{"compound": "tetragonal BaPdSi₃", "space_group": "I4mm", "experimental value": "a = 4.396 Å (X-ray powder diffraction)", "method": "DFT (r2SCAN)", "lattice constant a [Å]": 4.408, "unit-cell parameter c [Å]": 10.27, "density ρ [g cm⁻³]": 5.462, "mean nearest-neighbor separation [Å]": 2.661}
{"compound": "monoclinic SrZnIn", "space_group": "C2/m", "method": "DFT (r2SCAN)", "lattice constant a [Å]": 11.40, "length of lattice vector b [Å]": 4.799, "unit-cell parameter c [Å]": 8.380, "density ρ [g cm⁻³]": 5.585, "mean nearest-neighbor separation [Å]": 2.948, "average bond length from Sr to its 16 closest atoms [Å]": 3.626}
{"compound": "cubic Ca₃PCl₃", "space_group": "Pm3̄m", "experimental value": "a = 5.683 Å (diffraction)", "method": "DFT (r2SCAN)", "lattice constant a [Å]": 5.688, "density ρ [g cm⁻³]": 2.324, "mean nearest-neighbor separation [Å]": 2.844}
{"compound": "tetragonal LaCuAl₂Ga", "space_group": "I4mm", "system": "-1.5% biaxial strain in the (001) plane", "method": "DFT (r2SCAN)", "lattice constant a [Å]": 4.177, "unit-cell parameter c [Å]": 10.89, "density ρ [g cm⁻³]": 5.700, "mean nearest-neighbor separation [Å]": 2.598, "min. Al–1NN distance [Å]": 2.465, "maximum first-shell bond length around aluminum [Å]": 2.953}
{"compound": "rhombohedral Hf₂Mn₃Ga", "space_group": "R3̄m", "system": "+1% biaxial strain in the (0001) plane", "method": "DFT (r2SCAN)", "lattice constant a [Å]": 4.927, "unit-cell parameter c [Å]": 12.40, "density ρ [g cm⁻³]": 11.30, "mean nearest-neighbor separation [Å]": 2.609, "min. Hf–1NN distance [Å]": 2.876, "maximum first-shell bond length around hafnium [Å]": 3.074}
{"compound": "rhombohedral TiAlO₃", "space_group": "R3̄", "method": "DFT (r2SCAN)", "lattice constant a [Å]": 4.895, "unit-cell parameter c [Å]": 13.76, "density ρ [g cm⁻³]": 4.287, "mean nearest-neighbor separation [Å]": 1.886, "min. O–1NN distance [Å]": 1.855, "maximum first-shell bond length around oxygen [Å]": 2.103}
{"compound": "monoclinic Ga₂GeTe₄", "space_group": "C2/m", "method": "DFT-PBEsol", "lattice constant a [Å]": 13.80, "length of lattice vector b [Å]": 4.288, "unit-cell parameter c [Å]": 6.902, "density ρ [g cm⁻³]": 6.222, "mean nearest-neighbor separation [Å]": 2.703, "lattice parameter β (conventional cell) [degrees]": 109.2}
{"compound": "rhombohedral GeBi₂Se₄", "space_group": "R3̄m", "system": "at 1.5 GPa", "method": "r2SCAN+rVV10", "lattice constant a [Å]": 4.060, "unit-cell parameter c [Å]": 38.38, "density ρ [g cm⁻³]": 7.333, "mean nearest-neighbor separation [Å]": 2.820, "min. Se–1NN distance [Å]": 2.806, "maximum first-shell bond length around selenium [Å]": 3.058}